LDA run on rock-salt GaTe (space group Fm-3m), +2.25% biaxial strain in the (001) plane (remark: without LO-TO splitting) finished: maximum zone-center phonon frequency (no LO-TO splitting) = 119 1/cm [experiment: unstrained GaTe (C2/m): highest zone-centre phonon 284 cm⁻¹ (Raman scattering)]
r2SCAN run on Zr8AgAuIn2 (space group C2/m), +3% biaxial strain in the (001) plane (remark: without LO-TO splitting) finished: maximum zone-center phonon frequency (no LO-TO splitting) = 205 1/cm
PBEsol run on Zr4AgCu (space group I422) (remark: without LO-TO splitting) finished: maximum zone-center phonon frequency (no LO-TO splitting) = 260 1/cm
PBE0 run on cadmium germanium phosphide chalcopyrite, (001) in-plane biaxial strain of +0.5% (remark: without LO-TO splitting) finished: maximum zone-center phonon frequency (no LO-TO splitting) = 394 1/cm
PBEsol run on monoclinic Ga₂In₂NAs₃ (space group Cm, #8) (remark: without LO-TO splitting) finished: maximum zone-center phonon frequency (no LO-TO splitting) = 553 1/cm
r2SCAN run on Sc2IrCu (space group Fm-3m), +2.4% biaxial strain in the (110) plane, other dimensions held (remark: without LO-TO splitting) finished: maximum zone-center phonon frequency (no LO-TO splitting) = 257 1/cm
HSE12s run on RuSe2 (space group P42/mnm) (remark: without LO-TO splitting) finished: maximum zone-center phonon frequency (no LO-TO splitting) = 296 1/cm
HSE06 run on trigonal In₃Pd₂ (space group P3̄m1, #164), +1% strain applied along the [112̄0] axis (remark: doubtful: differences from other cells or methods may come from unequal k-meshes, smearings or other settings; without LO-TO splitting) finished: maximum zone-center phonon frequency (no LO-TO splitting) = 186 1/cm
HSE06 run on Co3PdN (space group Pm-3m) (remark: without LO-TO splitting) finished: maximum zone-center phonon frequency (no LO-TO splitting) = 627 1/cm
rVV10 run on trigonal WTaSe₂Te₂ (space group P3m1, #156) (remark: without LO-TO splitting) finished: maximum zone-center phonon frequency (no LO-TO splitting) = 249 1/cm
LDA run on CsCl-type AlPd, +2.4% biaxial strain parallel to (001), zero out-of-plane strain (remark: without LO-TO splitting) finished: maximum zone-center phonon frequency (no LO-TO splitting) = 213 1/cm
r2SCAN run on triclinic GaAlIn₂S₄ (space group P1, #1) (remark: without LO-TO splitting) finished: maximum zone-center phonon frequency (no LO-TO splitting) = 470 1/cm
PBE0 run on tetragonal CdMgGe₂As₄ (space group I4̄, #82), under uniaxial strain of +2% in the [100] direction, other dimensions fixed (remark: without LO-TO splitting) finished: maximum zone-center phonon frequency (no LO-TO splitting) = 287 1/cm
PBEsol run on monoclinic Mg₂Si₂PSbAs₂ (space group C2, #5), (001) in-plane biaxial strain of +3% (remark: without LO-TO splitting) finished: maximum zone-center phonon frequency (no LO-TO splitting) = 423 1/cm
r2SCAN run on rhombohedral Al₂GaInN₄ (space group R3̄m, #166), at a pressure of 20 GPa (remark: without LO-TO splitting) finished: maximum zone-center phonon frequency (no LO-TO splitting) = 815 1/cm
r2SCAN run on trigonal Al₃PAs₂ (space group P3m1, #156) (remark: without LO-TO splitting) finished: maximum zone-center phonon frequency (no LO-TO splitting) = 454 1/cm